Calculated properties

[DFT (LDA)] InBNP [P-6m2], pressurized to 1 GPa: volume = 15.9 Å^3/atom
[DFT (PBEsol)] BWO (Bi2WO6) [Cmce], ε_[001] = -1%, uniaxial: volume = 13.4 Å^3/atom [experiment: unstrained Bi2WO6 (Pca21): volume 13.53 Å³/atom (296 K, diffraction)]
[DFT (LDA)] zirconium(IV) telluride (ZrTe2) [P-3m1]: volume = 28.5 Å^3/atom
[PET-OMat-S (machine-learned potential)] ordered Ge0.9Si0.1 [I-4m2]: volume = 23.5 Å^3/atom
[PET-MAD-S 1.6 (machine-learned potential)] Pt3Se4Te2 [C2/m], pressurized to 1.5 GPa: volume = 22.6 Å^3/atom
[DFT (LDA)] ordered Sn1.5Ge0.5C [P3m1]: volume = 19.3 Å^3/atom
[DFT (r2SCAN)] Au3Bi intermetallic [Fm-3m]: volume = 20.6 Å^3/atom
[PET-OMat-S+D3(BJ) (machine-learned potential)] dimagnesium silicate (Mg2SiO4) [P-3m1], -3% biaxial strain parallel to (10-10): volume = 10.1 Å^3/atom [experiment: unstrained Mg2SiO4 (Pnma): volume 10.37 Å³/atom (295 K, diffraction)]
[SevenNet-0 (machine-learned potential)] NiAgCu2In2 intermetallic [P-6m2]: volume = 16.2 Å^3/atom
[PET-OMat-S (machine-learned potential)] copper zinc scandium selenide CuZn2ScSe4 [I-42m]: volume = 24.2 Å^3/atom
[DFT (PBE)] ordered Hf0.75Zr0.25O2 [Amm2]: volume = 11.3 Å^3/atom
[DFT (PBE)] B2 PdAl [Pm-3m], +1% biaxial strain in the (110) plane: volume = 14.7 Å^3/atom
[SCAN] gallium(III) antimonide-I: volume = 28.7 Å^3/atom
[CHGNet 0.3.0 (machine-learned potential)] niobium tungsten oxide Nb3WO8 [Cmmm] (remark: doubtful: it relaxed to a cell whose proportions differ from the given one's by over 8%): volume = 12.5 Å^3/atom
[WC] hexagonal close-packed lutecium: volume = 27.3 Å^3/atom [experiment: volume 29.50 Å³/atom (diffraction)]
[DFT (r2SCAN)] cubic aluminium phosphide: volume = 20.5 Å^3/atom
[DFT (PBE)] TaNbN2 [P-6m2], -1.5% biaxial strain in the (0001) plane: volume = 10.5 Å^3/atom
[DFT (PBEsol)] niobium molybdenum nitride NbMoN2 [R-3m]: volume = 10.2 Å^3/atom
[DFT (r2SCAN)] strontium lanthanum indium oxide SrLaInO4 [I4mm]: volume = 15.3 Å^3/atom
[PET-OMat-S (machine-learned potential)] ZnCd2Hg3S3Te3 [Cm], +0.5% biaxial strain parallel to (001): volume = 30.6 Å^3/atom
[DFT (PBE)] lead antimonide PbSb [P4/mmm]: volume = 32.2 Å^3/atom
[DFT (PBE)] AgInSeTe [I212121]: volume = 31.9 Å^3/atom
[PET-OMat-S (machine-learned potential)] calcium neodymium vanadium oxide CaNdV2O5 [P4/mmm]: volume = 13.0 Å^3/atom
[DFT (PBE)] GeC2O6 [C222]: volume = 10.7 Å^3/atom